Calculated properties

Cd2SeTe in R3m | B1WC | computed smallest direct gap: 1.026 eV
sodium orthotantalate in #121 | SCAN0 | computed smallest direct gap: 6.523 eV
α-CF4 in C2/c, at 1.5 GPa | DD-PBE0 | computed smallest direct gap: 17.32 eV
C7H4Br2O in P21/m, +3% biaxial strain in the (010) plane | DD-RSH-CAM | computed smallest direct gap: 4.505 eV
hexagonal gallium(III) sulfide | evGW@r2SCAN | computed smallest direct gap: 3.772 eV [experimental value: Ga2S3 (Cc): band gap = 3.2 eV]
Na5InF8 in R-3m | SCAN | computed smallest direct gap: 5.226 eV
Br2Pb3Te2 in #12, biaxially strained by +0.75% in the (001) plane | HSE06 | computed smallest direct gap: 1.605 eV | median energy of the optical transitions: 3.542 eV
InAlO3 in R3c, -1.5% biaxial strain in the (0001) plane, other dimensions held | PBEsol | computed smallest direct gap: 2.581 eV
C4H5N3O2 in #1, P = 6 GPa | sX-LDA | computed smallest direct gap: 2.502 eV
HfLuNO2 in #74 | WC | computed smallest direct gap: 0.712 eV
ZrO2 in P42/nmc, +2.25% shear strain between [001] and [110] | HSEsol | computed smallest direct gap: 5.758 eV [experimental value: ZrO2 (tetragonal, P42/nmc): smallest direct gap = 5.87 eV (film, nanostructure, 5 nm layers in Al2O3 nanolaminate, Al2O3 absorption subtracted, optical transmission and reflection)]
Br6Cs2KY in #225, biaxially strained by +1.2% in the (001) plane | B3PW91 | computed smallest direct gap: 5.857 eV
Ba2S3Zn in #62 | GW (G0W0 from r2SCAN) | computed smallest direct gap: 3.188 eV [experimental value: band gap = 3.18 eV (powder, optical absorption spectrum)]
ordered Cd0.8Zn0.2S in #119, biaxially strained by -2.4% in the (001) plane | r²SCAN | computed smallest direct gap: 1.616 eV
ordered Ba0.5Sr0.5Cl2 in #123, biaxially strained by +2.4% in the (110) plane | PBE0 | computed smallest direct gap: 7.089 eV
silica in #40, P = 12 GPa | r2SCAN0 | computed smallest direct gap: 9.612 eV [experimental value: SiO2 (P42/mnm) at ambient pressure: optical gap = 8.75 eV (single crystal, 290 K, optical absorption threshold)]
Cl7FGe2Hf in #8 | HLE17 | computed smallest direct gap: 3.389 eV
CdN2Zr in #156 | DD-RSH-CAM | computed smallest direct gap: 2.409 eV
Cu3AsS4 in I-42m | r²SCAN (remark: doubtful: the gap is so narrow that the bands may be crossed or inverted) | computed smallest direct gap: 0.159 eV [experimental value: band gap = 1.2 eV]
magnesium cyanamide in #166, uniaxial [0001] strain of -1% | HSE06 | computed smallest direct gap: 5.823 eV | hole mass (harmonic mean over directions): 1.110 m_e | energy relative to the unstrained cell: 1.225 meV/atom | uniaxial stress, positive in tension: -3.572 GPa
magnesium hexafluorostannate in #148, P = 10 GPa | r²SCAN | computed smallest direct gap: 6.481 eV
hexagonal mercuric oxide, uniaxial [11-20] strain of +2% | LDA | computed smallest direct gap: 1.429 eV
Cl9Cs4I3Pb4 in #6, biaxially strained by +1% in the (100) plane | HSE06 | computed smallest direct gap: 3.553 eV | hole mass (harmonic mean over directions): 1.716 m_e
AuCsO8S2 in #2, keeping the RbAuS2O8 lattice | GW (G0W0 from HSE06) | computed smallest direct gap: 5.644 eV